First-principles data

AM05 run on Cu3Ba2O4Cl2 in No. 139 finished: longitudinal acoustic velocity (v_L) = 4.20 km/s, S-wave velocity V_S = 2.21 km/s, Θ_D = 257 K
r2SCAN meta-GGA run on AlSb in F-43m finished: longitudinal acoustic velocity (v_L) = 4.86 km/s, S-wave velocity V_S = 2.79 km/s, Θ_D = 297 K [measured: longitudinal speed of sound 4.91 km/s, transverse speed of sound 2.84 km/s, Debye temperature 292 K]
DFT (PBE) run on CuDyGe in No. 186 finished: longitudinal acoustic velocity (v_L) = 4.31 km/s, S-wave velocity V_S = 2.52 km/s, Θ_D = 308 K
r²SCAN+D3 run on SmCrO3 in Pnma finished: longitudinal acoustic velocity (v_L) = 6.78 km/s, S-wave velocity V_S = 3.71 km/s, Θ_D = 549 K
OFR2 run on Pb2Pd in No. 140 finished: longitudinal acoustic velocity (v_L) = 2.91 km/s, S-wave velocity V_S = 1.27 km/s, Θ_D = 149 K [measured: Debye temperature 147 K (single crystal, calorimetric, normal-state low-temperature specific heat)]
SCAN run on zinc-blende HgSe finished: longitudinal acoustic velocity (v_L) = 2.97 km/s, S-wave velocity V_S = 1.33 km/s, Θ_D = 143 K [measured: Debye temperature 151 K (from elastic constants, 10 MHz pulse-echo elastic constants)]
revPBE+D3 run on skutterudite Ru4EuSb12 finished: longitudinal acoustic velocity (v_L) = 4.53 km/s, S-wave velocity V_S = 2.43 km/s, Θ_D = 281 K [measured: Debye temperature 262 K (filled skutterudite, single crystal, calorimetric, fitted together with an Einstein mode)]
r²SCAN+D3 run on wurtzite InN in P63mc finished: longitudinal acoustic velocity (v_L) = 5.62 km/s, S-wave velocity V_S = 2.85 km/s, Θ_D = 382 K [measured: Debye temperature 660 K (calorimetric, fit over narrow temperature range, heat capacity Debye fit)]
rVV10 run on 3C-SiC in No. 216 finished: longitudinal acoustic velocity (v_L) = 12.1 km/s, S-wave velocity V_S = 7.76 km/s, Θ_D = 1145 K [measured: longitudinal speed of sound 11.2 km/s (cubic), Debye temperature 1200 K (3C, 300 K); SiC (phase not stated): transverse speed of sound 7600 m/s (ceramic, 1.8% porosity)]
r²SCAN+D3 run on LiH in No. 225 finished: longitudinal acoustic velocity (v_L) = 11.0 km/s, S-wave velocity V_S = 7.54 km/s, Θ_D = 1236 K [measured: longitudinal speed of sound 10.05 km/s (polycrystal, 298 K, 7Li isotope, ultrasound), transverse speed of sound 6.7 km/s (polycrystal, 298 K, 7Li isotope, shock waves), Debye temperature 1190 K (calorimetric, 7Li isotope, low-temperature value)]
vdW-DF2 run on AlB2-type TaB2 finished: longitudinal acoustic velocity (v_L) = 6.35 km/s, S-wave velocity V_S = 3.58 km/s, Θ_D = 554 K [measured: Debye temperature 452 K (calorimetric, low-temperature heat capacity)]
DFT (PBEsol) run on V2CAs in No. 194 finished: longitudinal acoustic velocity (v_L) = 7.58 km/s, S-wave velocity V_S = 4.33 km/s, Θ_D = 629 K [measured: Debye temperature 444 K (211 MAX phase, calorimetric)]